* Cu2SeSnTe3Zn (Cm): HSE calculated smallest direct gap 0.57 eV, density 5.83 g cm⁻³, energy relative to competing phases 22 meV per atom
* orthorhombic GeN2Zn (Pna2_1): HSE calculated smallest direct gap 3.25 eV; vs lab value: band gap = 3.42 eV (powder)
* OsGe (P213): HSE calculated smallest direct gap 0.99 eV, calculated band gap including spin-orbit coupling 0.54 eV
* Be2CuGaSe4 (I-42m): HSE calculated smallest direct gap 2.82 eV, calculated band gap including spin-orbit coupling 2.66 eV, density 4.98 g cm⁻³, energy relative to competing phases 29 meV per atom
* Ir2O6Y (P-31m): HSE calculated smallest direct gap 0.89 eV
* AgSbSe (Pnma): HSE calculated smallest direct gap 0.63 eV
* delafossite CuGaO2: HSE calculated smallest direct gap 3.82 eV, calculated band gap including spin-orbit coupling 2.45 eV; vs lab value: band gap = 2.55 eV (powder, optical absorption); CuGaO2 (Pna21): band gap = 1.47 eV (powder, diffuse reflectance absorption edge)
* Rb2NaMnF6 (I4/mmm): HSE calculated smallest direct gap 3.67 eV, density 3.89 g cm⁻³, energy relative to competing phases -21 meV per atom
* Sc2OSe2 (C2/m): HSE calculated smallest direct gap 2.48 eV
* beta-HfS3Sr: HSE calculated smallest direct gap 2.32 eV
* Cd3Se4Zn (P-43m): HSEsol calculated smallest direct gap 1.59 eV, calculated band gap including spin-orbit coupling 1.45 eV, density 5.64 g cm⁻³, energy relative to competing phases 8 meV per atom
* NiO4Ta (I4_1md): r²SCAN calculated smallest direct gap 0.85 eV
* GeLi2S4Sn (I-42m): HSE calculated smallest direct gap 2.47 eV
* Lu2Si2O7 (P43212): HSE calculated smallest direct gap 7.14 eV; vs lab value: Lu2Si2O7 (C2/m): optical gap = 7.15 eV (10 K, exciton peak in synchrotron VUV luminescence excitation)
* La3Mg2O9Ta (P2_1/c): HSE calculated smallest direct gap 5.27 eV, calculated band gap including spin-orbit coupling 5.22 eV, density 6.89 g cm⁻³, energy relative to competing phases 16 meV per atom; vs lab value: LaMg0.6667Ta0.3333O3 (alloy, perovskite): optical gap = 4.6 eV (powder, diffuse reflectance)
* Mg2P2Se6 (R-3): HSE calculated smallest direct gap 3.01 eV
* β-O3Te: HSE calculated smallest direct gap 2.66 eV, calculated band gap including spin-orbit coupling 2.63 eV; vs lab value: band gap = 3.1 eV (reanalysis of a published diffuse reflectance spectrum)
* chalcopyrite As2MgSi (I-42d): HSE calculated smallest direct gap 1.80 eV; vs lab value: band gap = 1.83 eV
* PbSb2O6-type CaSb2O6 (P-31m): HSE calculated smallest direct gap 5.24 eV, density 5.23 g cm⁻³, energy relative to competing phases -98 meV per atom
* KNdTe2 (R-3m): HSE (remark: 4f levels left out) calculated smallest direct gap 2.69 eV
* YAl3N4 (Cm): r²SCANh calculated smallest direct gap 4.30 eV, calculated band gap including spin-orbit coupling 3.70 eV, density 3.86 g cm⁻³, energy relative to competing phases 284 meV per atom
* Ga3AlN4 (Pmn21): HSE calculated smallest direct gap 3.82 eV, density 5.45 g cm⁻³, energy relative to competing phases 2 meV per atom; vs lab value: Ga3AlN4 (alloy, P63mc): band gap = 3.95 eV (film, 106 nm, 300 K, spectroscopic ellipsometry)
* O8Sr2Ti3 (C2/m): r²SCANh calculated smallest direct gap 4.34 eV, calculated band gap including spin-orbit coupling 4.19 eV, density 4.32 g cm⁻³, energy relative to competing phases 47 meV per atom
* In2V2O7 (C2/m): HSE calculated smallest direct gap 1.28 eV